{"formula": "BiAl2SbP2TeS8", "sg": "P1", "xc": "HSE06 with spin-orbit coupling", "HSE06 spin-splitting energy ΔE at the CBM [meV]": 398, "valence-band-edge valley splitting calculated with HSE06 [meV]": 0.000, "offset of the smallest direct gap above the band gap from the HSE06 hybrid functional with spin-orbit interaction [eV]": 0.20}
{"formula": "RuPtAl2", "sg": "P4/mmm", "xc": "r²SCAN", "remark": "with spin-orbit coupling", "energy relative to competing phases [meV per atom]": 32}
{"formula": "GaAl3O6", "sg": "Cm", "case": "temperature: 300, grain: 20", "xc": "GGA-PBEsol", "lattice thermal conductivity along the most conductive direction at 300 K from the Boltzmann transport equation with PBEsol [W/mK]": 32.72, "κ_l,avg (300 K, isotopically pure, BTE, PBEsol) [W/mK]": 23.69, "proportion of heat-carrying phonon scattering caused by 4-phonon interactions at 300 K (Peierls-Boltzmann equation, DFT-PBEsol) [%]": 3.2, "PBEsol BTE phonon MFP at 50% thermal conductivity accumulation at 300 K [nm]": 60.1, "lattice thermal conductivity along the a axis at 300 K from the Boltzmann transport equation with the PBEsol functional [W/mK]": 16.47, "PBEsol phonon thermal conductivity in the b direction at 300 K from Boltzmann transport theory [W/mK]": 32.72}
{"formula": "Y5Ir2Bi", "sg": "I4/mcm", "xc": "r²SCAN", "Fermi velocity [10⁵ m/s]": 2.36}
{"formula": "Co3PtAl4", "sg": "P4/mmm", "xc": "r²SCAN", "heat of formation [eV atom⁻¹]": -0.66}
{"formula": "CoAlO3", "sg": "R3c", "case": "no spin", "xc": "r2SCAN+U", "heat of formation [eV atom⁻¹]": -2.29}
{"formula": "SiP", "sg": "P-3m1", "measured": "SiP (Cmc21): volume 20.64 Å³/atom (293 K, diffraction)", "xc": "HSE06", "cell volume per atom [Å^3/atom]": 23.2}
{"formula": "Cu3WSbTe3", "sg": "R3m", "xc": "r²SCAN", "cell volume per atom [Å^3/atom]": 25.5}
{"formula": "BaGa2Si4", "sg": "Fddd", "xc": "r²SCAN", "heat of formation [eV atom⁻¹]": -0.23}
{"formula": "MnGa2SnN4", "sg": "I-42m", "xc": "HSE06", "net magnetization [Bohr magnetons per atom]": 0.00}
{"formula": "CuBS2", "sg": "I-42d", "measured": "optical gap 3.61 eV (at an unstated temperature, by diffuse reflectance, on a powder)", "xc": "HSE06", "computed E_g (direct) [eV]": 2.74, "mass density [g cm⁻³]": 4.06, "energy relative to competing phases [meV per atom]": -47}
{"formula": "Li2NiIr2Zn", "sg": "Amm2", "xc": "r²SCAN", "cell volume per atom [Å^3/atom]": 12.6}
{"formula": "LaCuTe2", "sg": "I-42d", "xc": "r²SCAN", "mass density [g cm⁻³]": 6.66, "energy relative to competing phases [meV per atom]": 214, "cohesive energy per atom [eV atom⁻¹]": 4.10, "DOS(E_F) [per eV per atom]": 0.13}
{"formula": "U2Fe2C3", "sg": "C2/m", "xc": "r²SCAN", "heat of formation [eV atom⁻¹]": -0.11}
{"formula": "AlNb2O6", "sg": "P42/mnm", "xc": "r²SCAN", "mass density [g cm⁻³]": 5.31, "energy relative to competing phases [meV per atom]": 29, "cohesive energy per atom [eV atom⁻¹]": 6.68}
{"formula": "ScOBr", "sg": "Pmmn", "xc": "HSE06", "computed E_g (direct) [eV]": 4.89}
{"formula": "CoNiBe2", "sg": "I4/mmm", "xc": "r²SCAN", "phonon-limited resistivity at 300 K along the most conductive direction (r2SCAN, with any spin-orbit correction) [μΩ cm]": 3.65}
{"formula": "Ca2PbH", "sg": "P4/nmm", "xc": "LDA", "heat of formation [eV atom⁻¹]": -0.62}
{"formula": "Hf5NbN6", "sg": "C2/m", "xc": "r²SCAN", "mass density [g cm⁻³]": 12.89, "energy relative to competing phases [meV per atom]": 43, "cohesive energy per atom [eV atom⁻¹]": 7.36, "DOS(E_F) [per eV per atom]": 0.26}
{"formula": "KMgAsO4", "sg": "P63", "xc": "r²SCAN", "electronic contribution to the dielectric constant": 2.42, "wavenumber of the lowest optical phonon at the Γ point [cm⁻¹]": 41, "highest Γ-point phonon frequency including LO–TO splitting [cm⁻¹]": 934, "mean infrared-active phonon frequency [cm⁻¹]": 70}
{"formula": "Ta7Fe17Ga8", "sg": "I4mm", "xc": "r²SCAN", "maximum atomic magnetic moment μ_max [μB]": 2.58, "magnetisation μ_0M [T]": 0.06, "absolute DOS spin polarization at E_F [%]": 4, "E(lowest non-FM order) − E(FM) [meV per magnetic atom]": -86}
{"formula": "K2AgInP2", "sg": "Ibam", "xc": "r2SCAN+rVV10", "mass density [g cm⁻³]": 4.03, "energy relative to competing phases [meV per atom]": 41, "cohesive energy per atom [eV atom⁻¹]": 2.88}
{"formula": "GaVO4", "sg": "P2/c", "xc": "r2SCANh", "computed energy band gap [eV]": 2.62}
{"formula": "LiCd2AlTe4", "sg": "Pmn21", "xc": "r2SCAN+rVV10", "static dielectric constant": 9.0}